First-principles data

When NaBiTe2 (Fd-3m) (temperature: 300) is calculated with Boltzmann equation in PET-MAD, on a structure that the potential relaxed and DFT didn't, the Γ_4ph/Γ_total of heat-carrying modes (300 K, BTE, ML potential) is 12.3 %, the mean free path above which phonons carry half of the heat at 300 K (Boltzmann transport, machine-learned potential) is 12.5 nm, the lattice thermal conductivity along the a axis at 300 K from the Boltzmann transport equation with a machine learning interatomic potential is 0.89 W/m-K, the MLIP-based phonon thermal conductivity in the b direction at 300 K from Boltzmann transport theory is 0.89 W/m-K and the lattice thermal conductivity along [001] at 300 K obtained by solving the BTE with MLIP force constants is 0.89 W/m-K. In the lab, NaBiTe2 (alloy, Fm-3m) shows a thermal conductivity of 0.64 W/(m K) (300 K).
We ran Boltzmann equation in PET-OMat, on a structure that the potential relaxed and DFT didn't on Mg8Ni3Mn2O13 (P-1, No. 2) (temperature: 300) and found that its Γ_4ph/Γ_total of heat-carrying modes (300 K, BTE, ML potential) is 4.0 %, its mean free path above which phonons carry half of the heat at 300 K (Boltzmann transport, machine-learned potential) is 42.6 nm, its lattice thermal conductivity along the a axis at 300 K from the Boltzmann transport equation with a machine learning interatomic potential is 10.26 W/m-K, its MLIP-based phonon thermal conductivity in the b direction at 300 K from Boltzmann transport theory is 11.15 W/m-K and its lattice thermal conductivity along [001] at 300 K obtained by solving the BTE with MLIP force constants is 9.92 W/m-K.
We ran Boltzmann equation in PET-MAD, on a structure that the potential relaxed and DFT didn't on Sc25Pt4Au21Sn21Sb4 (R3m) (temperature: 300) and found that its Γ_4ph/Γ_total of heat-carrying modes (300 K, BTE, ML potential) is 4.3 %, its mean free path above which phonons carry half of the heat at 300 K (Boltzmann transport, machine-learned potential) is 240.8 nm, its lattice thermal conductivity along the a axis at 300 K from the Boltzmann transport equation with a machine learning interatomic potential is 7.43 W/m-K, its MLIP-based phonon thermal conductivity in the b direction at 300 K from Boltzmann transport theory is 7.43 W/m-K and its lattice thermal conductivity along [001] at 300 K obtained by solving the BTE with MLIP force constants is 8.92 W/m-K.
We ran Boltzmann equation in PET-MAD, on a structure that the potential relaxed and DFT didn't on Cu13Mg6Co4Sb3O26 (R3, No. 146) (temperature: 300, grain: 50) and found that its Γ_4ph/Γ_total of heat-carrying modes (300 K, BTE, ML potential) is 9.0 %, its mean free path above which phonons carry half of the heat at 300 K (Boltzmann transport, machine-learned potential) is 139.1 nm, its lattice thermal conductivity along the a axis at 300 K from the Boltzmann transport equation with a machine learning interatomic potential is 9.43 W/m-K, its MLIP-based phonon thermal conductivity in the b direction at 300 K from Boltzmann transport theory is 9.43 W/m-K, its lattice thermal conductivity along [001] at 300 K obtained by solving the BTE with MLIP force constants is 15.19 W/m-K and its direction-averaged κ_L for 50 nm grains at 300 K from the phonon BTE with an MLIP is 4.35 W/m-K.
When FeAu4Al3O8 (R-3m) (temperature: 300) is calculated with Boltzmann equation in PET-OMat, on a structure that the potential relaxed and DFT didn't, the Γ_4ph/Γ_total of heat-carrying modes (300 K, BTE, ML potential) is 9.1 %, the mean free path above which phonons carry half of the heat at 300 K (Boltzmann transport, machine-learned potential) is 51.8 nm, the lattice thermal conductivity along the a axis at 300 K from the Boltzmann transport equation with a machine learning interatomic potential is 17.21 W/m-K, the MLIP-based phonon thermal conductivity in the b direction at 300 K from Boltzmann transport theory is 17.21 W/m-K and the lattice thermal conductivity along [001] at 300 K obtained by solving the BTE with MLIP force constants is 23.97 W/m-K.
When Ag2Cu9AuO6 (P-3m1, No. 164) (temperature: 300) is calculated with Boltzmann equation in PET-MAD, on a structure that the potential relaxed and DFT didn't, the Γ_4ph/Γ_total of heat-carrying modes (300 K, BTE, ML potential) is 17.0 %, the mean free path above which phonons carry half of the heat at 300 K (Boltzmann transport, machine-learned potential) is 6.9 nm, the lattice thermal conductivity along the a axis at 300 K from the Boltzmann transport equation with a machine learning interatomic potential is 2.61 W/m-K, the MLIP-based phonon thermal conductivity in the b direction at 300 K from Boltzmann transport theory is 2.61 W/m-K and the lattice thermal conductivity along [001] at 300 K obtained by solving the BTE with MLIP force constants is 3.34 W/m-K.
We ran Boltzmann equation in PET-MAD, on a structure that the potential relaxed and DFT didn't on NaTl6In7S14 (R-3, No. 148) (temperature: 300) and found that its Γ_4ph/Γ_total of heat-carrying modes (300 K, BTE, ML potential) is 12.6 %, its mean free path above which phonons carry half of the heat at 300 K (Boltzmann transport, machine-learned potential) is 4.0 nm, its lattice thermal conductivity along the a axis at 300 K from the Boltzmann transport equation with a machine learning interatomic potential is 1.03 W/m-K, its MLIP-based phonon thermal conductivity in the b direction at 300 K from Boltzmann transport theory is 1.03 W/m-K and its lattice thermal conductivity along [001] at 300 K obtained by solving the BTE with MLIP force constants is 0.71 W/m-K.
When Au4InGa3O8 (P63/mmc) (temperature: 300, grain: 50) is calculated with Boltzmann equation in PET-MAD, on a structure that the potential relaxed and DFT didn't, the Γ_4ph/Γ_total of heat-carrying modes (300 K, BTE, ML potential) is 8.2 %, the mean free path above which phonons carry half of the heat at 300 K (Boltzmann transport, machine-learned potential) is 84.7 nm, the lattice thermal conductivity along the a axis at 300 K from the Boltzmann transport equation with a machine learning interatomic potential is 9.25 W/m-K, the MLIP-based phonon thermal conductivity in the b direction at 300 K from Boltzmann transport theory is 9.25 W/m-K, the lattice thermal conductivity along [001] at 300 K obtained by solving the BTE with MLIP force constants is 18.79 W/m-K and the direction-averaged κ_L for 50 nm grains at 300 K from the phonon BTE with an MLIP is 5.01 W/m-K.
When BeGeB22As24 (Pmm2, No. 25) (temperature: 300) is calculated with Boltzmann equation in PET-MAD, on a structure that the potential relaxed and DFT didn't, the Γ_4ph/Γ_total of heat-carrying modes (300 K, BTE, ML potential) is 14.6 %, the mean free path above which phonons carry half of the heat at 300 K (Boltzmann transport, machine-learned potential) is 354.9 nm, the lattice thermal conductivity along the a axis at 300 K from the Boltzmann transport equation with a machine learning interatomic potential is 223.73 W/m-K, the MLIP-based phonon thermal conductivity in the b direction at 300 K from Boltzmann transport theory is 154.03 W/m-K and the lattice thermal conductivity along [001] at 300 K obtained by solving the BTE with MLIP force constants is 123.95 W/m-K.
When Zn8TeS7 (F-43m) (temperature: 300) is calculated with Boltzmann equation in PET-MAD, on a structure that the potential relaxed and DFT didn't, the Γ_4ph/Γ_total of heat-carrying modes (300 K, BTE, ML potential) is 11.4 %, the mean free path above which phonons carry half of the heat at 300 K (Boltzmann transport, machine-learned potential) is 218.4 nm, the lattice thermal conductivity along the a axis at 300 K from the Boltzmann transport equation with a machine learning interatomic potential is 15.53 W/m-K, the MLIP-based phonon thermal conductivity in the b direction at 300 K from Boltzmann transport theory is 15.53 W/m-K and the lattice thermal conductivity along [001] at 300 K obtained by solving the BTE with MLIP force constants is 15.53 W/m-K.